Simulation summary

Calculations on tetragonal IrRu₂Sc₃ [P4/mmm, no. 123] with DFT-PBEsol yield a density of states within about 0.2 eV of the Fermi energy of 0.602 states/eV per atom, a Hill-averaged shear modulus GH of 69.55 GPa, a Young's modulus (Voigt–Reuss–Hill average) of 183.0 GPa, a C11 of 280.9 GPa, a C12 of 107.2 GPa and a C13 of 109.3 GPa.
Calculations on 2H-AlCuO₂ [P6₃/mmc, no. 194] with DFT (r2SCAN) yield a softest optical mode frequency at q = 0 (negative if unstable) of 76.78 1/cm, an orientation-averaged phonon thermal conductivity at 300 K of 64.83 W/(m K), an in-plane (⊥ c) lattice thermal conductivity at 300 K of 57.24 W/(m K), a κL along the c axis at 300 K of 80.02 W/(m K) and a mean κ_lat of the monoisotopic crystal at T = 300 K of 65.82 W/(m K). Experimentally, AlCuO2 (delafossite, R-3m) has a thermal conductivity of 3.5 W/(m K) (298 K) and a thermal conductivity of 3.5 W/(m K) (298 K, bulk material).
With TPSS, we obtain for trigonal N₄RuVZr₂ [P3m1, no. 156] a heat of formation of -0.80 eV per atom.
With r2SCAN+SOC, we obtain for orthorhombic In₃SbSe₂ [Immm, no. 71] (at 0.5 GPa) a density of states within about 0.2 eV of the Fermi energy of 0.273 states/eV per atom.
With DFT (LDA), we obtain for ScPdCoIn [F-43m] (remark: doubtful) a heat of formation of -0.55 eV per atom.
With WC, we obtain for tetragonal HfO₄Zr [I-4m2, no. 119] (at 10 GPa) a calculated minimum vertical band gap of 4.308 eV.
With MEAM (force field), we obtain for B2 PdCu [Pm-3m] (at 12 GPa) a cell volume per atom of 12.0 Å3/atom. Experiment gives PdCu (Pm-3m) at ambient pressure a volume of 13.34 Å³/atom (diffraction).
Calculations on Nb3SeS8 [C2/m] with rSCAN (remark: doubtful: it includes the strain energy of another functional's geometry) yield a ΔE_mix vs. C2 SeS₂ and C2 NbS₂ of 117.4 meV per atom.
With SCAN, we obtain for rhombohedral CHf₂NTi [R3m, no. 160] (remark: doubtful: it includes the strain energy of another functional's geometry) a heat of formation of -1.28 eV per atom.
Calculations on tetragonal MgRhSc [I4mm, no. 107] with optPBE-vdW yield a cell volume per atom of 18.7 Å3/atom.
Calculations on trigonal Cl₆Cs₂Pu [P-3m1, no. 164] (+2.4% biaxial strain in the (11-20) plane) with PET-OMat-S (machine-learned potential) yield a strain-induced change in total energy of 1.980 meV per atom and a mean biaxial stress (tension positive) of 0.359 GPa.
With PET-MAD-S 1.6 (machine-learned potential), we obtain for orthorhombic Ga₂MgN₄Sn [Pmm2, no. 25] a Hill-averaged shear modulus GH of 82.44 GPa, a Young's modulus (Voigt–Reuss–Hill average) of 209.0 GPa, a Poisson's ratio (Hill) of 0.268, a longitudinal wave velocity of the polycrystalline aggregate of 6.853 km/s, a transverse elastic wave velocity in the polycrystal of 3.860 km/s and a Debye temperature from elastic wave velocities of 548.0 K.
With N12-SX, we obtain for orthorhombic GeSc₂Si [Amm2, no. 38] a calculated E_gap of 0.00 eV.
With PET-MAD-S 1.6 (machine-learned potential), we obtain for tetragonal Ga₆LaZn [P4/mmm, no. 123] a bulk elastic modulus of 75 GPa.
Calculations on monoclinic IO₂SbZn [P2₁/m, no. 11] with DFT (LDA) (remark: doubtful) yield a hole effective mass mh* harmonically averaged over directions of 0.873 m₀.
With hybrid DFT (HSE06), we obtain for tetragonal AgCuS₄SiZn [I-4, no. 82] a calculated minimum vertical band gap of 2.379 eV.
With MACE-MPA-0 (machine-learned potential), we obtain for hexagonal Ge₂Pt₆Si [P-62m, no. 189] a heat of formation of -0.45 eV per atom.
With PBEsol+SOC, we obtain for trigonal InLiP [P-3m1, no. 164] a calculated minimum vertical band gap of 0.494 eV.
With DFT-PBEsol, we obtain for VRu3 [Pmm2] a bulk elastic modulus of 306 GPa.
With DFT-PBEsol, we obtain for tetragonal Fe₃GeZr₈ [P422, no. 89] a transverse elastic wave velocity in the polycrystal of 1.870 km/s and a Debye temperature from elastic wave velocities of 238.8 K.
Calculations on tetragonal CdGeK₂S₄ [I-4, no. 82] with rev-vdW-DF2 yield an electron effective mass m* of 0.34 m₀.
With DFT (r2SCAN), we obtain for orthorhombic Ga₂O₃ [Pnma, no. 62] (on the lattice of Sc2O3) a softest optical mode frequency at q = 0 (negative if unstable) of -184.3 1/cm and a directionally averaged long-wavelength refractive index of 2.083. As measured, unstrained Ga2O3 (C2/m) has a refractive index of 1.93.
Calculations on tetragonal Ag₂GaGeSr [I4mm, no. 107] with hybrid DFT (HSE06) yield a softest optical mode frequency at q = 0 (negative if unstable) of 51.48 1/cm.
With GAM, we obtain for trigonal Al₂CaMgPd₂ [P-3m1, no. 164] (remark: doubtful: it relaxed to a cell whose proportions differ from the given one's by over 8%; without LO-TO splitting) a maximum zone-center phonon frequency (no LO-TO splitting) of 360 1/cm.
With hybrid DFT (HSE06), we obtain for cubic Al₅Co₄Si₃ [P-43m, no. 215] a density of states within about 0.4 eV of the Fermi energy of 0.417 states/eV per atom.
Calculations on orthorhombic O₅Ta₂ [Cmmm, no. 65] (+2.4% shear strain between [100] and [010]) with HISS+SOC yield a calculated minimum vertical band gap of 5.026 eV. In experiments on unstrained O5Ta2 (Amm2), the band gap is 4.0 eV (powder, diffuse reflectance).
Calculations on cubic Cu₄InMg [F-43m, no. 216] with PET-OMat-S (machine-learned potential) yield a cell volume per atom of 14.6 Å3/atom.
Calculations on orthorhombic Ru₄TaTi₃ [Pmmm, no. 47] with DFT-PBEsol yield a bulk elastic modulus of 244 GPa.
Calculations on MgAg2Sn [P4/mmm] with SevenNet-l3i5 (machine-learned potential) (remark: without LO-TO splitting) yield a maximum zone-center phonon frequency (no LO-TO splitting) of 184 1/cm.
Calculations on cubic CaMg₃ [Fm-3m, no. 225] with MS-B86bl yield a heat of formation of -0.02 eV per atom.
Calculations on Ta2CAs [R3m] with DFT (r2SCAN) yield a density of states within about 0.2 eV of the Fermi energy of 0.410 states/eV per atom, an average Fermi velocity of 6.184 10⁵ m/s, a direction-averaged ωp of 5.932 eV, an in-plane Drude plasma frequency of 5.752 eV, an unscreened plasma frequency along c of 6.275 eV and a ρ × λ (directional average) of 10.04 10⁻¹⁶ Ω m².
With Stillinger-Weber (force field), we obtain for Cd3Zn2Se2S2Te [Imm2] a transverse elastic wave velocity in the polycrystal of 2.449 km/s and a Debye temperature from elastic wave velocities of 275.9 K.